DFT results

formula & space group & case & functional & remark & result & lab value \\
\hline
LaOH & R$\bar{3}$m, no. 166 & neutral Li at an interstitial site, 24 atoms per supercell & MVS & - & cell spin magnetic moment 1.001 μ_B; maximum spin magnetic moment on a single atom 0.051 μ_B & - \\
intermetallic Pd$_{2}$AuCuSn$_{4}$ & P$\bar{3}$m1, no. 164 & - & HSEsol & - & calculated bandgap 0.00 eV & - \\
cesium cobalt fluoride CsCoF$_{3}$ & P6$_{3}$/mmc, no. 194 & (11$\bar{2}$0) slab, 6.2 Å thick film & DFT (PBEsol) & - & surface energy 0.25 J m-2 & - \\
vanadium fluoride VF$_{3}$ & Pnma, no. 62 & (001) slab, 7.8 Å thick film & DFT (PBEsol) & - & work function φ 5.73 eV & - \\
ordered SrNiSn$_{1.75}$Si$_{0.25}$ & Cm, no. 8 & - & HSE06 hybrid DFT & - & calculated bandgap 0.00 eV & - \\
hafnium sulfide HfS$_{2}$ & Fd$\bar{3}$m, no. 227 & (001) slab, 10.2 Å thick film & HSE06 hybrid DFT & - & calculated bandgap 1.67 eV & bulk HfS2 (phase not stated): band gap = 2.0 eV (bulk) \\
Ag$_{5}$F$_{4}$Br(100) surface & I4/m, no. 87 & 3.9 Å thick film & r2SCAN meta-GGA & - & valence band maximum below the vacuum level 5.60 eV & - \\
manganese iron germanide Mn$_{2}$Fe$_{3}$Ge$_{3}$ & R$\bar{3}$m, no. 166 & - & r2SCAN meta-GGA & doubtful & highest zone-center phonon frequency of the computed cell 282.5 cm⁻¹; orbital magnetic moment μ$_{L}$ of the most magnetic species 0.020 μ_B; enthalpy of mixing ΔH$_{mix}$ from the Im$\bar{3}$m end members Mn$_{5}$Ge$_{3}$ and Fe$_{5}$Ge$_{3}$ 23.62 meV atom⁻¹ & - \\
yttrium lead telluride Y$_{2}$PbTe$_{4}$ & C2/m, no. 12 & (001) slab, 6.8 Å thick film & HSE12+SOC & - & electron affinity 5.23 eV & - \\
intermetallic LaCuZnGa$_{2}$ & I$\bar{4}$m2, no. 119 & neutral vacant Cu site, supercell size: 25 atoms, reference: pure elements & DFT-LDA & doubtful: it includes the strain energy of another functional's geometry & formation energy 1.13 eV & - \\
Ba3V2O8 & R-3m & Zr substituting for Ba (6-fold site), 8.33% Zr & LC-ωPBE & doubtful: the cell's symmetry or starting geometry may have kept it from a lower structure & calculated largest E$_{g}$ near the Fermi energy 6.070 eV; calculated energy separation between the highest filled and lowest empty states 6.070 eV; maximum spin magnetic moment on a single atom 1.225 μ_B & undoped Ba3V2O8 (R-3m): optical gap = 3.57 eV (powder, diffuse reflectance edge) \\
intermetallic MgSc$_{2}$Al$_{9}$ & P4/mmm, no. 123 & - & r2SCAN meta-GGA & - & density of states within about 0.4 eV of the Fermi energy 0.350 states/eV per atom & - \\
yttrium molybdenum nitride YMoN$_{3}$ & P2$_{1}$/m, no. 11 & (110) slab, 11.9 Å thick film & HSE06 hybrid DFT & - & valence band maximum below the vacuum level 6.05 eV & - \\
Ba3Cr2S6 & R-3c & Sr substituting for Ba, 1 in 12 & MACE-MPA-0 (machine-learned potential) & not the ground state & energy of substitution 0.17 eV & - \\
intermetallic Ba$_{5}$In$_{2}$Sn & Fmmm, no. 69 & Ga dopant on a Sn site, 1 out of 4 & DFT (PBEsol) & - & energy of substitution 1.20 eV & - \\
intermetallic Mn$_{3}$FeAl$_{4}$ & P4/mmm, no. 123 & neutral Al-on-Mn antisite (next to 8 Al and 6 Mn), 32 atoms per supercell & MS-B86bl & - & density of states within about 0.4 eV of the Fermi energy 0.615 states/eV per atom; DOS spin polarization near E$_{F}$ -38.15 %; cell spin magnetic moment 22.16 μ_B; maximum spin magnetic moment on a single atom 2.304 μ_B & - \\
potassium iridium oxide K$_{3}$Ir$_{2}$O$_{6}$ & R$\bar{3}$, no. 148 & - & HSE06 hybrid DFT & - & calculated energy separation between the highest filled and lowest empty states 0.549 eV & - \\
intermetallic MnCo$_{4}$(110) surface & I4/m, no. 87 & 11.6 Å thick film & HSE06 hybrid DFT & - & work function φ 4.28 eV & - \\
Sc$_{2}$SbS(11$\bar{2}$0) surface & R3m, no. 160 & 9.3 Å thick film & DFT (PBEsol) & - & surface energy 1.08 J m-2 & - \\
intermetallic RuPt$_{14}$Pd & P4/mmm, no. 123 & neutral vacant Pt site (site 2 of 5), supercell size: 32 atoms, reference: pure elements & HSE06 hybrid DFT & doubtful: it includes the strain energy of another functional's geometry & formation energy 1.30 eV & - \\
ytterbium gold silicide YbAu$_{2}$Si$_{2}$ & I4/mmm, no. 139 & (100) slab, 10.6 Å thick film & HSE03 & - & work function φ 4.42 eV & - \\
iron boride Fe$_{3}$B$_{4}$ & Immm, no. 71 & (010) slab, 5.9 Å thick film & r2SCAN meta-GGA & doubtful: it includes the strain energy of another functional's geometry & surface energy 2.65 J m-2 & - \\
intermetallic Pt$_{2}$Ag$_{3}$ & R$\bar{3}$m, no. 166 & - & r2SCAN meta-GGA & - & V/N 16.2 A^3/atom & - \\
ordered InTe$_{0.5}$S$_{0.5}$ & R3m, no. 160 & two-dimensional crystal, 1 monolayer & r2SCAN+D3(BJ) & doubtful & electron affinity 4.61 eV & - \\
FeCo3 & R-3m & neutral Fe vacancy, 36-atom cell, Fe-rich & BEEF-vdW & doubtful: it includes the strain energy of another functional's geometry & formation energy 1.25 eV & - \\
scandium indium aluminum oxide ScIn$_{2}$AlO$_{6}$ & C2/m, no. 12 & N dopant on an O site (3-fold site), 1 out of 24 & DFT (PBEsol) & - & energy of substitution 4.70 eV & - \\
titanium tantalum aluminum carbide TiTa$_{5}$Al$_{2}$C$_{4}$ & P$\bar{3}$m1, no. 164 & Si dopant on a C site (next to 3 Ta and 3 Ti), Si doping level: 25% & r2SCAN+SOC & - & density of states within about 0.4 eV of the Fermi energy 0.355 states/eV per atom & - \\
intermetallic Ca$_{4}$RhAu$_{3}$(10$\bar{1}$0) surface & R$\bar{3}$m, no. 166 & 4.3 Å thick film & DFT (PBEsol) & doubtful & density of states within about 0.2 eV of the Fermi energy 0.487 states/eV per atom & - \\
intermetallic W$_{3}$RuIr$_{2}$ & P4/mmm, no. 123 & - & HSE12s & - & calculated bandgap 0.00 eV & - \\
intermetallic Mg$_{3}$Y$_{3}$RhPd$_{2}$(10$\bar{1}$0) surface & P$\bar{6}$2m, no. 189 & 19.0 Å thick film & r2SCAN+D3(BJ)-ATM & - & surface energy 1.33 J m-2 & - \\
nickel indium carbide Ni$_{6}$In$_{2}$C & P4/mmm, no. 123 & - & DFT-LDA & - & density of states within about 0.4 eV of the Fermi energy 0.651 states/eV per atom & - \\
intermetallic Y$_{3}$Ru$_{3}$Ga$_{8}$ & C2/m, no. 12 & neutral Ga interstitial, 28 atoms per supercell & r2SCAN meta-GGA & - & largest host-atom relaxation distance 0.545 Å & - \\